strontium silver bismuth selenide SrAgBiSe3 (P2_1/m), (010) face, t_film = 4.2 Å / hybrid DFT (HSE06) / surface energy γ: 0.3 J m-2
hafnium cobalt antimonide Hf2CoSb (P2_1/m) / PET-OMat-S (machine-learned potential) / volume per atom: 19 Å3/atom
magnesium cadmium zinc oxide Mg3Cd3Zn2O8 (Amm2), neutral magnesium-on-cadmium antisite defect (Mg_Cd) (site 1 of 2), 32-atom supercell, elemental reference states / PBEsol+D3(BJ) (remark: doubtful: it includes the strain energy of another functional's geometry) / formation energy E_f: -3.5 eV
Zr6C4NO (C2/m) / HISS / theoretical bandgap: 0.0 eV
vanadium molybdenum nitride V3Mo5N8 (P2/m), neutral vanadium-site vacancy (v_V) (site 1 of 2), 32-atom supercell, elemental reference states / hybrid DFT (HSE06) (remark: doubtful: it includes the strain energy of another functional's geometry) / formation energy E_f: 1.2 eV
MnRh2Ga (Fm-3m) / r²SCAN+rVV10 / theoretical bandgap: 0.0 eV
Yb-Pb compound YbPb (P4/mmm), (101) face, t_film = 8.3 Å / MS-PBEl (remark: 4f levels left out) / theoretical bandgap: 0.0 eV
erbium gallium oxide Er3GaO (Pm-3m) / DFT-PBEsol / electronic density of states near the Fermi level (within about 0.4 eV): 3.180 states/eV per atom / spin polarization near the Fermi level: -90.58 % / highest spin moment of any atom: 2.403 μB
Ag2CuAl2 (R3m) / r²SCAN+rVV10 / theoretical bandgap: 0.0 eV
magnesium tin oxide MgSn2O3 (Pmmn), ultrathin sheet, thickness of 2 layers / rev-vdW-DF2 / theoretical minimum direct band gap: 1.817 eV
Y-Rh-Ga-Sn compound Y3RhGa3Sn2, thin (10-10)-oriented layer, ca. 12 Å thick, in the ordered crystal's own setting, outermost Sn sites occupied by Si / DFT (r2SCAN) / theoretical bandgap: 0.0 eV
Ca-Mg-Ni-In compound CaMgNi2In4 (Amm2) / hybrid DFT (HSE06) / electronic density of states near the Fermi level (within about 0.4 eV): 0.319 states/eV per atom
scandium platinum aluminum germanide Sc2Pt4AlGe (Amm2), (010) face, t_film = 5.3 Å / DFT-PBEsol / WF: 4.2 eV
Pd-Ag-Sn compound Pd3Ag2Sn (Cmmm), (010) face, t_film = 6.1 Å / hybrid DFT (HSE06) (remark: doubtful: it includes the strain energy of another functional's geometry) / surface energy γ: 1.0 J m-2
Ti2C (Fd-3m), Y substituting for Ti, 1 in 32 / PBEsol+DMFT / largest persistent d-electron local moment in the paramagnet: 0.076 μB / maximum equal-time d-shell moment: 1.570 μB
MgAu2ZnAl (P3m1), (11-20) surface, 8.9 Å film / MVS / WF: 4.3 eV
beryllium cadmium selenide Be2CdSe3 (Fdd2), (010) face, t_film = 5.8 Å / PBEsol+D3 / electron affinity: 3.4 eV
Hf-Zn-In compound Hf2ZnIn, thin (110)-oriented layer, thickness of about 8 Å, with substitution of the outermost In by Al / DFT (r2SCAN) / WF: 3.9 eV
InGaN2 (Cc) / DFT (r2SCAN) / theoretical max. energy gap near EF: 0.862 eV / theoretical occupied-unoccupied gap: 0.862 eV; vs experiment: In0.5Ga0.5N (alloy, wurtzite, P63mc): band gap 1.75 eV (film, 295 K, optical absorption)
scandium telluride Sc2Te3 (R-3), (11-20) face, t_film = 14.1 Å / optB86b-vdW / ionization potential: 5.5 eV
sodium gallium iodide Na3GaI4 (I4/mmm), (100) face, t_film = 9.6 Å / HSE12 / electron affinity: 2.1 eV
ScInO3 (R3) / SCAN+rVV10 / theoretical max. energy gap near EF: 3.528 eV / theoretical occupied-unoccupied gap: 3.528 eV
PtHfS2Se2 (P-3m1), neutral platinum-on-selenium antisite defect (Pt_Se), 24-atom supercell, elemental reference states / r²SCAN+rVV10 / formation energy E_f: 1.8 eV
orthorhombic Sb2S3 / GW (G₀W₀@r²SCAN) / theoretical max. energy gap near EF: 1.745 eV / theoretical occupied-unoccupied gap: 1.745 eV; vs experiment: band gap 1.63 eV (300 K, direct)
Ti-V-Mo-Co compound TiVMoCo (F-43m), (110) face, t_film = 10.5 Å / HISS / WF: 4.7 eV
barium calcium antimonide BaCaSb (P4/nmm), (100) face, t_film = 4.9 Å / hybrid DFT (HSE06) (remark: doubtful: it includes the strain energy of another functional's geometry) / surface energy γ: 0.3 J m-2
β-TaLi3O4, phosphorus on the oxygen site (P_O) (site 4 of 4), 1-in-16 replacement / MN15-L / cell spin magnetic moment: 1 μB / highest spin moment of any atom: 0.362 μB
VNiGa (I4mm), (110) surface, 7.5 Å film / hybrid DFT (HSE06) (remark: doubtful: it includes the strain energy of another functional's geometry) / surface energy γ: 1.9 J m-2
V-Mo compound V5Mo (C2/m), (110) face, t_film = 11.0 Å / HISS / electronic density of states near the Fermi level (within about 0.2 eV): 0.775 states/eV per atom
HfVSe3Te (Cm), sheet, 1 layer / rVV10 / net magnetization: 0.2 μB per atom
YFBr2 (P6_3/mmc), ultrathin sheet, 1-layer / r²SCAN+D3(BJ) / energy of cleavage: 0.2 J m-2
molybdenum gallium oxide MoGaO3 (C2/c) / DFT (r2SCAN) (remark: not the ground state) / highest spin moment of any atom: 1.981 μB